We ran PBE on YSc$_{2}$N$_{3}$ in #164 and found that its lowest optical phonon frequency at Γ (imaginary shown as negative) is 143.7 cm⁻¹. We ran SCAN on a freestanding sheet of Bi$_{2}$PbSe$_{4}$ (+3% uniaxial strain in its plane, at right angles to a shortest lattice vector) and found that its electron band mass is 0.12 m_0. When cubic MoF$_{6}$ is calculated with HSE06, the theoretical minimum direct energy gap is 6.083 eV. When Pb3SnO in Pm-3m is calculated with MACE-MPA-0 (machine-learned potential), the lowest optical phonon frequency at Γ (imaginary shown as negative) is -53.27 cm⁻¹. We ran r2SCAN+rVV10 on VMnS$_{2}$Se$_{2}$ in #187 (remark: not the ground state) and found that its magnetic moment per atom is 0.57 μB/atom. We ran PBE on VTiO$_{3}$ in #148 (+2% biaxial strain in the (0001) plane) (remark: not the ground state) and found that its maximum site-projected spin moment is 1.565 μB, its E(ε) − E(0) is 6.342 meV per atom and its mean in-plane normal stress in the tension-positive convention is 5.195 GPa. We ran PBEsol on ZnSiN2 in R3m and found that its bulk modulus K is 185 GPa. We ran PET-OMAD-S (machine-learned potential) on Sn$_{2}$Hf$_{2}$S$_{7}$Te in #8 (at 2 GPa) and found that its V/N is 22.7 Å3/atom. When TiNbGe2Si2 in F222 is calculated with PET-OMAD-S (machine-learned potential) (remark: without LO-TO splitting), the highest optical phonon frequency at Γ is 368 cm⁻¹. When RhLaSi$_{3}$ in #107 is calculated with r²SCAN, the lowest optical phonon frequency at Γ (imaginary shown as negative) is 128.7 cm⁻¹. We ran rev-vdW-DF2 on HCl in #107 (at 3 GPa) and found that its V/N is 15.3 Å3/atom. In the lab, HCl (Cmc21) at ambient pressure shows a volume of 19.77 Å³/atom (diffraction). We ran SevenNet-0 (machine-learned potential) on Ru$_{2}$Ti$_{4}$CN in #164 and found that its V/N is 12.9 Å3/atom. When In$_{3}$ScO$_{6}$ in #146 is calculated with PBE (remark: doubtful: it includes the strain energy of another functional's geometry), the formation energy from the elements is -2.01 eV per atom. When Nb in #225 is calculated with PBE, the N(E) within ~0.2 eV of E$_{F}$ is 1.503 states/eV per atom and the average Fermi velocity is 4.995 10⁵ m/s. When Ni$_{2}$Co$_{2}$Ti$_{3}$Si$_{5}$ in #25 (+3% biaxial strain in the (001) plane) is calculated with WC, the theoretical band gap is 0.00 eV. We ran CHGNet 0.3.0 (machine-learned potential) on Zr$_{2}$HfSiO$_{8}$ in #25 (remark: without LO-TO splitting) and found that its highest optical phonon frequency at Γ is 705 cm⁻¹.